Computed values

Crystal  Symmetry  System  Functional  Remark  Result  experiment
tetragonal MgPt2Al  P4/mmm  (110) facet, 6.1 Å thick film  r2SCAN  -  surface energy 1.61 J m⁻²  -
tetragonal HfZr2Pd  P4/mmm  Ni on the Pd site, substitution level 1/8  r2SCAN  -  energy of substitution 0.88 eV  -
orthorhombic Ni4Al  Imma  -  LDA  -  electronic DOS in a window of about ±0.2 eV centered on the Fermi energy 1.070 states/eV per atom; spin polarisation near the Fermi level -26.81 %; largest local spin magnetic moment μ_spin 0.186 μB  -
tetragonal MnNi2Al3  P4/mmm  (110) facet, 4.0 Å thick film  PBEsol  -  WF 4.69 eV  -
tetragonal CrPd4  I4/m  -  r2SCAN+SOC  not the ground state  electronic DOS in a window of about ±0.4 eV centered on the Fermi energy 1.121 states/eV per atom; largest local spin magnetic moment μ_spin 3.508 μB; magnitude of the largest atomic orbital magnetic moment 0.032 μB  -
hexagonal Pt5Al  P-62m  -  r2SCAN+SOC  doubtful: it includes the strain energy of another functional's geometry  formation energy from the elements -0.38 eV per atom  -
hexagonal Ca5Mg  P-62m  neutral antisite Ca on the Mg sublattice, 36-atom supercell  PBEsol  -  electronic DOS in a window of about ±0.4 eV centered on the Fermi energy 1.235 states/eV per atom  -
hexagonal Ba3In5  P6_3/mmc  neutral antisite In on the Ba sublattice (18-fold site), 32-atom supercell, Ba-rich conditions  MACE-MPA-0 (machine-learned potential)  -  energy of formation 2.21 eV  -
cubic BaInO3  Pm-3m  neutral antisite Ba on the In sublattice, 35 atoms per supercell, pure elements as reference  r2SCAN+SOC  doubtful: it includes the strain energy of another functional's geometry  energy of formation 1.43 eV  -
Ti2PtSi2  P4/mbm  -  HSE06  -  electronic DOS in a window of about ±0.2 eV centered on the Fermi energy 0.402 states/eV per atom  -
orthorhombic RbKMn2Cl6  Cmmm  -  PBEsol  -  B0 37 GPa  -
RhAg2Zn5  I4/mmm  (100) surface, 5.9 Å film  r2SCAN  -  WF 4.35 eV  -
Sc7Co2Se2  Imm2  V substituting for Sc (next to 3 Se), 1 in 21  PBEsol  -  energy of substitution 1.76 eV  -
monoclinic ScRhPt2  C2/m  -  HSE06  -  volume 15.3 Å³/atom  -
monoclinic Ca2AlGeAs  P2_1/m  (010) facet, 8.5 Å thick film  EV93  -  ionization energy 3.29 eV  -
triclinic V8GaC4  P-1  -  r2SCAN  -  a 2.862 Å; b lattice parameter 7.014 Å; cell parameter along the c axis 7.564 Å  -
Mg2Cd2STe3  P1  As substituting for Te (next to 3 Cd and 1 Mg), 1 in 12  PBEsol  -  energy of substitution 1.55 eV  -
orthorhombic Ti6RuCu5  Cmm2  (010) facet, 13.1 Å thick film  LDA  -  WF 4.05 eV  -
Nb5Al3  I4/mcm  (101) surface, 4.5 Å film  vdW-DF3-opt2  -  electronic DOS in a window of about ±0.2 eV centered on the Fermi energy 0.767 states/eV per atom  -
TaNi3  Pm-3n  neutral Ni vacancy, 32-atom cell, Ni-rich  r2SCAN  -  energy of formation 1.34 eV  -
cubic Ni6In2C  Fm-3m  (111) facet, 13.0 Å thick film  HISS  -  theoretical energy gap 0.00 eV  -
monoclinic Hf4S7Se  Cm  -  r2SCAN+D3(BJ)  -  a 13.45 Å; b lattice parameter 3.645 Å; cell parameter along the c axis 12.62 Å; crystallographic density Dx 6.186 g/cm3; mean NN distance 2.546 Å; conventional unit cell angle β 118.0 degrees  -
hexagonal Ta2WMoS8  P-6m2  -  HSE06+D3(BJ)  doubtful: it includes the strain energy of another functional's geometry  formation energy from the elements -1.11 eV per atom  -
trigonal V2W  P-3m1  (10-10) facet, 14.7 Å thick film  SevenNet-l3i5 (machine-learned potential)  -  surface energy 2.99 J m⁻²  -
triclinic ZnMnSiO5  P-1  -  PBEsol+DMFT  not the ground state  maximum dynamically screened moment of a d shell in the paramagnetic state 2.968 μB; largest instantaneous d-shell magnetic moment 3.155 μB  -
orthorhombic AgGaSeTe  I2_12_12_1  P on the Te site, substitution level 1/8  r2SCAN+D3(BJ)-ATM  -  energy of substitution 1.03 eV  -
tetragonal Sr2Pd4P3Sb  P-4m2  Cd on the Sb site, substitution level 1/4  PET-OMAD-S (machine-learned potential)  -  energy of substitution 0.45 eV  -
orthorhombic NaAu3Co4O8  Imm2  -  r2SCAN  doubtful  directional harmonic mean hole mass ⟨1/mh*⟩⁻¹ 3.345 m0  -
gamma-tungstic oxide  -  -  r2SCAN  doubtful: it includes the strain energy of another functional's geometry  formation energy from the elements -2.32 eV per atom  formation enthalpy -843.4 kJ/mol
tetragonal digallium pentatelluride (Ga2Te5)  I4/m  Na on the Te site (4-fold site), substitution level 1/20  PBEsol  -  theoretical maximum bandgap in the neighbourhood of the Fermi energy 0.764 eV; theoretical electronic gap between occupied and empty levels 0.000 eV  Ga2Te5 (I4/m): smallest direct gap 1.36 eV (film, optical absorption corrected for scattering)
rhombohedral Sc2Au4ZnGa  R-3m  (10-10) facet, 4.0 Å thick film  PET-OMAD-S (machine-learned potential)  -  surface energy 1.25 J m⁻²  -
monoclinic zirconium titanate (ZrTiO4)  P2_1  (001) facet, 10.2 Å thick film  SCAN  -  electron affinity 1.26 eV  -